Computed values

| Compound | Space group | Theory | Remark | Result | experiment |
|---|---|---|---|---|---|
| CsCd2TlP2 | P4/nmm | HSE06 hybrid DFT | - | theoretical smallest direct band-gap energy Eg,dir 1.42 eV | - |
| CaAlBO4 | No. 82 | HSE06 hybrid DFT | - | theoretical smallest direct band-gap energy Eg,dir 7.36 eV; D_calc 3.04 g/cm³; signed distance to the hull of all other phases (positive above) 174 meV per atom | - |
| CsLi3Cd2Se4 | No. 44 | HSE06 hybrid DFT | - | theoretical smallest direct band-gap energy Eg,dir 2.56 eV | - |
| LiMoSe2 | P-1 | r2SCAN meta-GGA | - | theoretical smallest direct band-gap energy Eg,dir 0.89 eV | - |
| TlBaLaI6 | No. 149 | HSE06 hybrid DFT | - | theoretical smallest direct band-gap energy Eg,dir 4.05 eV | - |
| Tl3Be2Br11 | No. 150 | r²SCAN+rVV10 | - | theoretical smallest direct band-gap energy Eg,dir 1.25 eV | - |
| cesium potassium antimonide | No. 225 | HSE06 hybrid DFT | - | theoretical smallest direct band-gap energy Eg,dir 1.62 eV | band gap 1.0 eV (cubic, p-type photocathode) |
| cubic perovskite rubidium calcium fluoride | - | HSE06 hybrid DFT | - | theoretical smallest direct band-gap energy Eg,dir 8.90 eV | band gap 10.8 eV (perovskite, impurity luminescence excitation spectrum) |
| Fe5Se6 | Pmm2 | HSE06 hybrid DFT | - | theoretical smallest direct band-gap energy Eg,dir 1.05 eV | - |
| WO3 | Pm-3m | DFT (PBE) | - | theoretical smallest direct band-gap energy Eg,dir 1.66 eV | WO3 (P21/c): smallest direct gap 3.5 eV (direct optical gap, photoelectrochemical) |
| NaPdBr3 | R-3 | r²SCAN+rVV10 | - | theoretical smallest direct band-gap energy Eg,dir 0.95 eV | - |
| LiHoF4 | Pmma | r²SCAN+rVV10 | 4f levels left out | theoretical smallest direct band-gap energy Eg,dir 8.02 eV | - |
| LiBiAc2I6 | No. 8 | HSE06 hybrid DFT | - | theoretical smallest direct band-gap energy Eg,dir 1.12 eV | - |
| Ba4Fe3TiO12 | No. 8 | r2SCAN meta-GGA | - | theoretical smallest direct band-gap energy Eg,dir 0.81 eV | - |
| AuAlS2 | No. 166 | HSE06 hybrid DFT | - | theoretical smallest direct band-gap energy Eg,dir 3.01 eV | - |
| Ba2Ca2As2O | I4/mmm | HSE06 hybrid DFT | - | theoretical smallest direct band-gap energy Eg,dir 1.09 eV | - |
| CsAs4O6F | No. 12 | HSE06 hybrid DFT | - | theoretical smallest direct band-gap energy Eg,dir 4.56 eV | - |
| silver orthophosphate | No. 186 | r2SCAN meta-GGA | - | theoretical smallest direct band-gap energy Eg,dir 1.20 eV | - |
| KCrSe2 | No. 166 | HSE06 hybrid DFT | - | theoretical smallest direct band-gap energy Eg,dir 2.18 eV | - |
| chalcopyrite lithium indium selenide | No. 122 | HSEsol | - | theoretical smallest direct band-gap energy Eg,dir 2.56 eV; D_calc 4.55 g/cm³; signed distance to the hull of all other phases (positive above) -68 meV per atom | LiInSe2 (Pna21): band gap 2.8 eV (295 K, optical absorption); LiInSe2 (orthorhombic, Pna21): density 4.47 g/cm³ |
| KSi2BS6 | No. 1 | HSE06 hybrid DFT | - | theoretical smallest direct band-gap energy Eg,dir 4.25 eV | - |
| BaMnFe3O7 | Cc | HSE06 hybrid DFT | - | theoretical smallest direct band-gap energy Eg,dir 2.97 eV; D_calc 4.94 g/cm³ | - |
| CsHgSF | C2/m | HSE06 hybrid DFT | - | theoretical smallest direct band-gap energy Eg,dir 3.72 eV; D_calc 4.63 g/cm³; signed distance to the hull of all other phases (positive above) 42 meV per atom | - |
| MgTe | P63/mmc | HSE06 hybrid DFT | - | theoretical smallest direct band-gap energy Eg,dir 2.17 eV; D_calc 4.83 g/cm³; signed distance to the hull of all other phases (positive above) 58 meV per atom | MgTe (F-43m): band gap 3.6 eV; MgTe (wurtzite, P63mc): density 3.85 g/cm³ |
| SrTh2I6 | C2/m | HSE06 hybrid DFT | - | theoretical smallest direct band-gap energy Eg,dir 0.90 eV | - |
| K2ThF6 | No. 189 | HSE06 hybrid DFT | - | theoretical smallest direct band-gap energy Eg,dir 9.05 eV | - |
| AcTeBr | Pnma | HSE06 hybrid DFT | - | theoretical smallest direct band-gap energy Eg,dir 1.72 eV | - |
| LiLu2NbO6 | No. 4 | HSE06 hybrid DFT | - | theoretical smallest direct band-gap energy Eg,dir 5.60 eV; D_calc 7.52 g/cm³ | - |
| Li2BeSe2 | P-4m2 | HSE06 hybrid DFT | - | theoretical smallest direct band-gap energy Eg,dir 2.96 eV; D_calc 3.53 g/cm³; signed distance to the hull of all other phases (positive above) 180 meV per atom | - |
| LGSe | No. 152 | HSE06 hybrid DFT | - | theoretical smallest direct band-gap energy Eg,dir 2.84 eV | LiGaSe2 (Pna21): band gap 3.66 eV (at 80 K, from the optical absorption edge, on a single crystal) |
| ferrous pyrophosphate | No. 31 | r²SCAN+U | - | theoretical smallest direct band-gap energy Eg,dir 3.15 eV | - |
| TlAlI4 | No. 31 | HSEsol | - | theoretical smallest direct band-gap energy Eg,dir 4.06 eV; D_calc 4.69 g/cm³; signed distance to the hull of all other phases (positive above) 26 meV per atom | - |